Crystal & Space group & System & Theory & Remark & Volume [Å³/atom] & expt. \\
\hline
Al$_3$AuAs$_2$Se$_2$ & P-4m2, tetragonal & - & SevenNet-0 (machine-learned potential) & - & 24.3 & - \\
La2RuP & Amm2 & - & PET-OMAD-S (machine-learned potential) & doubtful: it relaxed to a cell whose proportions differ from the given one's by over 8% & 23.5 & - \\
AuAg$_3$Ba$_4$As$_2$P$_2$ & Imm2, orthorhombic & - & DFT-r2SCAN & - & 26.9 & - \\
ordered In$_{0.75}$Al$_{0.25}$Sb & Pmm2, orthorhombic & - & PET-OMat-S (machine-learned potential) & - & 34.8 & - \\
Pb$_3$MgS$_2$Se$_2$ & R3m, rhombohedral & - & HSEsol & - & 24.9 & - \\
Al3B4N7 & R3m & at 10 GPa & PET-OMat-S (machine-learned potential) & - & 7.7 & - \\
Si$_6$GeCSn$_4$ & C2, monoclinic & - & DFT-HSE06 & - & 22.6 & - \\
Mg4RhAu & P4/mmm & - & DFT-PBEsol & - & 17.5 & - \\
hexagonal GeSb$_4$Te$_7$ & - & uniaxial strain ∥ [1-100]: +2.4% & r2SCAN+rVV10 & - & 31.9 & - \\
ZnNiPtHf & F-43m, cubic & biaxially strained by +2% in the (111) plane & PET-OMat-S (machine-learned potential) & - & 15.7 & - \\
PbSiO3 & Pm-3m & - & DFT-PBEsol & - & 10.2 & PbSiO3 (P2/c): volume = 14.79 Å³/atom (diffraction) \\
ZrMoS4 & Pmmn & +2.4% uniaxial strain along [100] & HSE06+D3(BJ) & - & 18.9 & - \\
Nb$_3$As & Pm-3n, cubic & - & PET-OMat-S (machine-learned potential) & - & 17.3 & Nb3As (P42/n): volume = 17.22 Å³/atom (diffraction) \\
Zr$_2$O & P-3m1, trigonal & - & DFT (LDA) & - & 15.4 & - \\
Mo$_2$W$_2$NbTa$_3$ & I4mm, tetragonal & - & MACE-MPA-0 (machine-learned potential) & - & 17.0 & - \\
ordered Cd$_{0.75}$Zn$_{0.25}$Se & R3m, rhombohedral & under an applied pressure of 2 GPa & Stillinger-Weber (force field) & - & 25.5 & - \\
Sn6STe5 & P-3m1 & - & DFT-r2SCAN & - & 30.9 & - \\
AlYTe$_2$ & Pm, monoclinic & - & DFT-r2SCAN & doubtful: this method may have relaxed the cell to another structure than the given one & 26.9 & - \\
kesterite ZnCu$_2$GeS$_4$ & - & biaxially strained by -3% in the (110) plane & DFT-r2SCAN & - & 17.9 & - \\
Ni$_7$Au & Fm-3m, cubic & - & AM05 & - & 11.2 & - \\
D022 Al$_3$Nb & I4/mmm, tetragonal & - & MACE-MPA-0 (machine-learned potential) & - & 15.5 & - \\
Sc2O3 & R-3 & - & DFT-HSE06 & - & 12.3 & Sc2O3 (Ia-3): volume = 11.80 Å³/atom (diffraction) \\
ScGd$_3$S & Pm-3m, cubic & - & DFT-PBEsol & - & 28.7 & - \\
ZrHf$_2$SiO$_8$ & I-4, tetragonal & - & DFT-r2SCAN & - & 10.6 & - \\
D022 VPt3 & I4/mmm & -0.75% uniaxial strain along [110] & r2SCAN+D3(BJ) & - & 14.5 & unstrained VPt3 (I4/mmm): volume = 14.58 Å³/atom (diffraction) \\
Pb$_4$SeS$_2$Te & Cmmm, orthorhombic & - & DFT-HSE06 & - & 29.4 & - \\
CuSc$_3$Mg$_2$ & P4/mmm, tetragonal & - & DFT-PBEsol & - & 20.7 & - \\
MoTiSSe$_3$ & P3m1, trigonal & biaxially strained by +1.6% in the (0001) plane & rVV10 & - & 21.7 & - \\
In$_7$P$_3$Bi$_2$Sb$_2$ & R3m, rhombohedral & - & DFT-PBEsol & - & 31.3 & - \\
HgCd$_3$S$_2$Se$_2$ & Pmm2, orthorhombic & - & BLYP & - & 30.0 & - \\
Ga$_2$Se$_3$ & I4$_1$md, tetragonal & biaxially strained by +2.4% in the (001) plane & SOGGA & - & 28.1 & unstrained Ga2Se3 (Cc): volume = 24.56 Å³/atom (diffraction) \\
Co$_2$RuW & P4/mmm, tetragonal & - & HSE12s & - & 12.0 & - \\